Calculations on Fe3CoPt3Ni5 in Pmm2 with r2SCAN yield a net magnetic moment of 1.4 μB/atom. With r2SCAN, we obtain for V3MnO4F4 in Ama2 a net magnetic moment of 0.8 μB/atom. Calculations on GeMo2SnTe6 in R3 (-1.5% biaxial strain in the (0001) plane, other dimensions held) with LDA yield a net magnetic moment of 0.0 μB/atom. Calculations on Ni4Pb2O9F2 in C2/m with PBE+U yield a net magnetic moment of 0.1 μB/atom. Calculations on diaboleite (H4Pb2CuO4Cl2) with PBEsol yield a net magnetic moment of 0.1 μB/atom. With PBEsol, we obtain for EuIn2As2 in P63/mmc (-1% uniaxial strain along [1-100]) a net magnetic moment of 1.4 μB/atom. When unstrained EuIn2As2 (hexagonal, P63/mmc) is measured, the saturation moment per atom is 1.4 μB (single crystal, in a saturating field, 5 K, SQUID magnetisation). With r2SCAN, we obtain for Ca2CoGaO5 in Ima2 a net magnetic moment of 0.0 μB/atom. With r2SCAN, we obtain for Ba2SrNi2O5 in Immm a net magnetic moment of 0.0 μB/atom. Calculations on Cr2CoV6O18 in P-1 with PBE+U yield a net magnetic moment of 0.3 μB/atom. With r2SCAN, we obtain for LiVW2O9 in P-3m1 a net magnetic moment of 0.0 μB/atom. Calculations on Ru3Sn2 in R-3m with PBEsol yield a net magnetic moment of 0.2 μB/atom. With LDA+U, we obtain for BiFeO3 in R3m a net magnetic moment of 1.0 μB/atom. In the lab, BiFeO3 (perovskite) shows a saturation moment per atom of 0.01 μB (in a saturating field, 5 K, weak ferromagnetism of canted antiferromagnet, epitaxial film, SQUID magnetometry). Calculations on CoO in R3m (-3% biaxial strain in the (0001) plane) with WC (remark: doubtful: the cells may differ in a second way, such as a distortion that only some of them made, so their differences needn't come from the stated change) yield a net magnetic moment of 0.0 μB/atom. With PBEsol, we obtain for MnHgSeTe in P3m1 (remark: not the ground state) a net magnetic moment of 1.2 μB/atom. Calculations on Fe5Pd4Pt in P4/mmm with r2SCAN yield a net magnetic moment of 1.7 μB/atom. Calculations on WMn in Cmmm with LDA yield a net magnetic moment of 0.6 μB/atom. Calculations on ScBi2FeO6 in R3 (+1.2% biaxial strain in the (0001) plane) with PBEsol yield a net magnetic moment of 0.5 μB/atom. With PBEsol, we obtain for MnAl in Pm-3m a net magnetic moment of 0.9 μB/atom. Calculations on NiMn in Amm2 (at 10 GPa) with PBEsol yield a net magnetic moment of 0.0 μB/atom. With r2SCAN, we obtain for Sr2Mn2CuO5 in C2/m a net magnetic moment of 0.0 μB/atom. With PBEsol, we obtain for FeGe2 in Fmmm (+2% biaxial strain in the (001) plane, other dimensions held) a net magnetic moment of 0.0 μB/atom. With PBEsol, we obtain for CuInSn2O6 in Pmm2 a net magnetic moment of 0.0 μB/atom. Calculations on CoCu2 in P-3m1 (on the lattice of PtCu2) with WC yield a net magnetic moment of 0.6 μB/atom. Calculations on Fe3Co10Ni in P3m1 with PBE yield a net magnetic moment of 1.7 μB/atom.